GGA-PBE gives a two-dimensional structure of NbSSe (+0.75% uniaxial strain in its plane, at right angles to a shortest lattice vector) a near-Fermi-level density of states (DOS, window half-width ≈ 0.2 eV) of 0.940 states/eV per atom, a ΔE vs. the undeformed cell of 0.513 meV/atom and a uniaxial membrane stress (negative in compression) of 0.611 N/m.
GGA-PBEsol gives Mn2Co3Ni3 [Pmm2] (+2.25% shear strain between [100] and [001]) a mean nearest-neighbour distance of 2.414 Å, a shortest Ni nearest-neighbour distance of 2.421 Å and a first-shell Ni bond distance (max.) of 2.492 Å.
Measurements on SiO2 (amorphous) find a band gap of 8.9 eV (approximate). r2SCAN+D3(BJ) predicts that silicon dioxide [I41/amd, No. 141] has a calculated E_gap of 6.66 eV.
HSE06@PBE predicts that a two-dimensional structure of AlGa2In3Se6 (+2.4% biaxial strain in its plane) (remark: doubtful) has an ionisation energy of 6.42 eV.
r²SCAN gives CN3NbTa3 [Cm, No. 8] (at 3 GPa) a near-Fermi-level density of states (DOS, window half-width ≈ 0.2 eV) of 0.269 states/eV per atom.
MACE-MPA-0 (machine-learned potential) gives Bi2O4RbTl [C2, No. 5] (-1% uniaxial strain along [100]) an atomic volume of 25.3 A^3/atom.
GGA-PBEsol gives a two-dimensional structure of molybdenum diselenide (-3% biaxial strain in its plane) an ionisation energy of 5.23 eV.
LDA predicts that SnSi2O6 [C2] (at 4 GPa) has a first-shell O bond distance (max.) of 1.636 Å and a volume change of -10.17 %.
SevenNet-0 (machine-learned potential) predicts that SiGe [Imm2] (+1% biaxial strain in the (001) plane) has an atomic volume of 22.3 A^3/atom.
PET-OMat-S (machine-learned potential) gives Cd2HgTe4Zn [Cm, No. 8] (remark: without LO-TO splitting) a top zone-centre optical mode of 170 cm⁻¹.
In the lab, TaSe2 (P63/mmc) shows a density of 8.66 g/cm³ (2H) and a = 3.437, c = 12.8 Å (powder XRD). PBE+D3(BJ) gives TaSe2 [P63/mmc] a density ρ of 8.965 g/cc, a mean nearest-neighbour distance of 2.595 Å, a unit cell dimension a of 3.426 Å, a unit-cell parameter c of 12.35 Å and an average Se-site bond length (3 nearest neighbors) of 2.595 Å.
GGA-PBE predicts that O6PPb2Sb [Fm-3m, No. 225] (on the lattice of Ba2SbPO6) has a mean nearest-neighbour distance of 2.050 Å and an average Pb-site bond length (12 nearest neighbors) of 2.896 Å.